We ran PBEsol on tetragonal Re₂OsB₂ in P4/mbm and found that its atomic volume is 10.8 A^3/atom.
We ran PBEsol on orthorhombic ZrTiSi₂ in Pmmn (pressurized to 12 GPa) and found that its atomic volume is 15.0 A^3/atom.
We ran PET-MAD-S 1.6 (machine-learned potential) on orthorhombic SbGaPAs in Pmm2 and found that its atomic volume is 26.3 A^3/atom.
When hexagonal CdSnSeTe in P6̄m2 is calculated with r²SCAN+D3(BJ), the atomic volume is 36.2 A^3/atom.
When AgSbPCl in Pm (at 1.5 GPa) is calculated with PET-OMat-S (machine-learned potential), the atomic volume is 22.1 A^3/atom.
When rhombohedral CuSbS₂ in R3̄m is calculated with PET-OMat-S (machine-learned potential), the atomic volume is 19.0 A^3/atom. When CuSbS2 (Pnma) is measured, the volume is 20.69 Å³/atom (diffraction).
We ran PET-OMat-S (machine-learned potential) on orthorhombic Hf₃Nb₄ in Fmm2 (uniaxial [010] strain of -1.5%) and found that its atomic volume is 19.8 A^3/atom.
When monoclinic Li₂NiAlO₄ in C2/m (-0.75% (001) biaxial strain) is calculated with PBEsol, the atomic volume is 8.1 A^3/atom.
We ran PBEsol on Al2GaBNAs3 in Amm2 and found that its atomic volume is 17.2 A^3/atom.
We ran PBE+D3(BJ) on CsCl-type LiHg in Pm3̄m and found that its atomic volume is 17.1 A^3/atom. Experiment gives it a volume of 17.76 Å³/atom (diffraction).
We ran PET-OMat-S (machine-learned potential) on bcc Ta and found that its atomic volume is 18.2 A^3/atom. When Ta (Im-3m) is measured, the volume is 18.01 Å³/atom (diffraction).
When CsCl-type LiPd is calculated with PBE, the atomic volume is 13.4 A^3/atom. Experimentally, it has a volume of 13.19 Å³/atom (diffraction).